With r2SCAN+rVV10, we obtain for Co(NH3)3(CN)3 (R-3, No. 148) an atomic volume of 9 Å^3/atom. Experiment gives it a volume of 9.75 Å³/atom (diffraction).
With r2SCAN+U shifted to the HSE06 gap, we obtain for CNaO5U (Pmn21, No. 31) a photon energy hν at the 1 per micron onset of direct absorption of 4.99 eV, a computed optical absorption onset relative to Eg of 1.54 eV, a photon energy hν at the 10 per micron onset of direct absorption of 6.85 eV, a direct absorption coefficient at 589 nm of 0.00 per μm and an ideal solar cell efficiency for a 0.5 μm thick absorber with direct absorption only of 0.1 %.
Calculations on N3Y4 (I4/mmm, No. 139) with r2SCAN yield a closest Y–N contact distance of 2.35 Å.
With r2SCAN, we obtain for CaIn2Rh (Cmcm, No. 63) an average Bader charge of Ca of 1.37 e, an average Bader charge of Rh of -1.25 e and an average Bader charge of In of -0.06 e.
With r2SCAN, we obtain for As4Co3Cr (Pm, No. 6) a closest Co–As contact distance of 2.34 Å and a closest Cr–As contact distance of 2.43 Å.
With r2SCAN, we obtain for CaSc6Se8 (Fm-3m) a mean Bader atomic volume of calcium of 12.4 Å³, a mean Bader atomic volume of scandium of 11.4 Å³ and a mean Bader atomic volume of selenium of 30.9 Å³.
Calculations on Br6InNa2Pu (R3, No. 146) with r2SCAN+rVV10 yield a closest Pu–Br contact distance of 2.88 Å, a closest Na–Br contact distance of 2.89 Å and a closest In–Br contact distance of 3.17 Å.
Calculations on Ag2BaCa2Sn2 (R-3m, No. 166) with r2SCAN yield an ε″ (interband, 0.5 eV) of 0.51, an ε″ (interband, 0.75 eV) of 2.4, an ε″ (interband, 1 eV) of 8.7, an ε″ (interband, 1.25 eV) of 6.7, an ε″ (interband, 1.5 eV) of 9.0 and an ε″ (interband, 2 eV) of 19.
With r2SCAN, we obtain for MgPd2Sb (P4/mmm, No. 123) a Mg-site Vzz of -1.26 ×10²¹ V/m², an electric field gradient asymmetry η at the magnesium nucleus of 0.00, a magnitude of the Mg quadrupole coupling constant of 6.08 MHz, a highest Mg NQR frequency of 1.83 MHz, a Pd-site Vzz of 4.86 ×10²¹ V/m² and an electric field gradient asymmetry η at the palladium nucleus of 0.36.
With r2SCAN, we obtain for Al4BaZn9 (I4/mcm, No. 140) an ωp of 4.51 eV, an rms electron group velocity at EF of 7.36 ×10⁵ m/s, a ρ0λ product of 19.2 ×10⁻¹⁶ Ω m², a smallest principal plasma frequency of 4.30 eV, an ωp,max of 4.62 eV and a ρ × λ (best axis) of 18.3 ×10⁻¹⁶ Ω m².
With r2SCAN+U shifted to the HSE06 gap, we obtain for Na2O5TiV (Cmc21, No. 36) a n∞ of 1.97, an ε_inf of 3.87, a refractive index at a wavelength of 589 nm of 2.02, a double refraction at long wavelengths of 0.063, an optical birefringence at 589 nm of 0.081 and an Abbe's number of 22.
With r2SCAN, we obtain for MnNi2V (P4/mmm, No. 123) a magnetic moment of 0.5 μ_B/atom.
Calculations on AgPtZn2 (P4/mmm, No. 123) with r2SCAN yield a reflectivity for light of wavelength 450 nm of 49 %, a reflectivity for light of wavelength 550 nm of 54 %, a reflectivity for light of wavelength 633 nm of 66 % and a reflectivity for light of wavelength 650 nm of 68 %.
Calculations on Ca2GaIn6 (Cmmm, No. 65) with r2SCAN yield a Ca-site Vzz of 0.19 ×10²¹ V/m², an electric field gradient asymmetry η at the calcium nucleus of 0.57, a magnitude of the Ca quadrupole coupling constant of 0.185 MHz, a highest Ca NQR frequency of 0.038 MHz, a Ga-site Vzz of 0.46 ×10²¹ V/m² and an electric field gradient asymmetry η at the gallium nucleus of 0.41.
With r2SCAN, we obtain for Al4O11Y4 (Pm, No. 6) a formation energy from the elements of -3.5 eV per atom.
With r2SCAN+U, we obtain for Eu2NpO6Sr (C2/m, No. 12) a formation energy from the elements of -3.3 eV per atom.
With r2SCAN, we obtain for Ge2In5Sr4 (P2/m, No. 10) a width of the hyperbolic region of 0.00 eV and an average interband dielectric loss factor ε″ over the 800–2500 nm band of 28.
Calculations on AuRuSc2 (P4/mmm, No. 123) with r2SCAN yield a ħω_p (intraband, unscreened) of 5.55 eV, a smallest principal value of unscreened ħω_p of 5.30 eV, a lowest plasmon energy of 12.61 eV, a localised surface plasmon Q factor (−ε1/ε2) for 633 nm light of 0.24, a solar absorptance of an opaque sample of 42 % and a visible transmittance T_vis at a film thickness of 10 nm of 39 %.
Calculations on La2In2Ge (Cmcm) with r2SCAN yield a crystal density of 6.70 g/cm³.
Calculations on Y4NiAl (P21/m) with r2SCAN yield a formation energy from the elements of -0.2 eV per atom.
With r2SCAN+rVV10, we obtain for C10H12O14Y2 (P-1) a C11 of 56.7 GPa, a C12 of 27.3 GPa, a C13 of 24.4 GPa, a C22 of 40.3 GPa, a C23 of 5.3 GPa and a C33 of 62.8 GPa.
With r2SCAN, we obtain for Sr5RhAg2 (C2/c) an ωp of 1.97 eV, an rms electron group velocity at EF of 2.94 ×10⁵ m/s, a ρ0λ product of 39.9 ×10⁻¹⁶ Ω m², a smallest principal plasma frequency of 1.66 eV, an ωp,max of 2.12 eV and a ρ × λ (best axis) of 34.1 ×10⁻¹⁶ Ω m².
Calculations on AgCuF6Ge (P-31c, No. 163) with r2SCAN yield an absorption cross section per particle volume (C_abs/V) for a small sphere immersed in water, 400 to 700 nm of 1.7 μm²/μm³ and an absorption cross section per particle volume (C_abs/V) for a small sphere immersed in water, 700 to 1350 nm of 1.4 μm²/μm³.
With r2SCAN, we obtain for BaSrLa2 (P4mm) a magnetic moment at the Ba site of 0.22 Bohr magnetons and a magnetic moment at the Sr site of 0.07 Bohr magnetons.
With r2SCAN shifted to the HSE06 gap, we obtain for LaB3O6 (C2/c) a n∞ of 1.71, an ε_inf of 2.91, a refractive index at a wavelength of 589 nm of 1.72, a double refraction at long wavelengths of 0.075, an optical birefringence at 589 nm of 0.077 and an Abbe's number of 77. Experimentally, LaB3O6 (C2/c) has a refractive index of 1.662 (monoclinic, single crystal, at 589 nm, least principal value).
With r2SCAN, we obtain for CeCoIn5 (P4/mmm, No. 123) a per-atom electron population of the occupied In(5s) states of 1.1, an EF-referenced center of mass of the occupied In 5s partial DOS of -5.59 eV, a per-atom electron population of the occupied In(5p) states of 1.9 and an EF-referenced center of mass of the occupied In 5p partial DOS of -3.05 eV.
Calculations on CNb3Te3 (P21/m, No. 11) with r2SCAN yield an ε1 at 633 nm of 4.9 and an imaginary part of the dielectric constant at a wavelength of 633 nm of 16.
With r2SCAN, we obtain for Mg5Ni2Sr (Immm, No. 71) a C11 of 63.9 GPa, a C12 of 34.1 GPa, a C13 of 32.1 GPa, a C22 of 85.9 GPa, a C23 of 29.1 GPa and a C33 of 59.8 GPa.
Calculations on TiFeRh4Zn2 (P4/mmm) with r2SCAN yield an average interband dielectric loss factor ε″ over the 800–2500 nm band of 34.
With r2SCAN+rVV10, we obtain for C14H10N4O6S (P-1, No. 2) a S-site Vzz of -21.1 ×10²¹ V/m², an electric field gradient asymmetry η at the sulfur nucleus of 0.78, a magnitude of the S quadrupole coupling constant of 35.4 MHz and a highest S NQR frequency of 19.5 MHz.
Calculations on Co3O14P4Sr (P21/c, No. 14) with r2SCAN+U yield a C11 of 153 GPa, a C12 of 63.1 GPa, a C13 of 72.8 GPa, a C22 of 134 GPa, a C23 of 69.5 GPa and a C33 of 204 GPa.
With r2SCAN, we obtain for As4Cu3La2Rh (P-4m2, No. 115) a mean Bader atomic volume of lanthanum of 21.3 Å³, a mean Bader atomic volume of rhodium of 18.9 Å³, a mean Bader atomic volume of copper of 13.4 Å³ and a mean Bader atomic volume of arsenic of 20.7 Å³.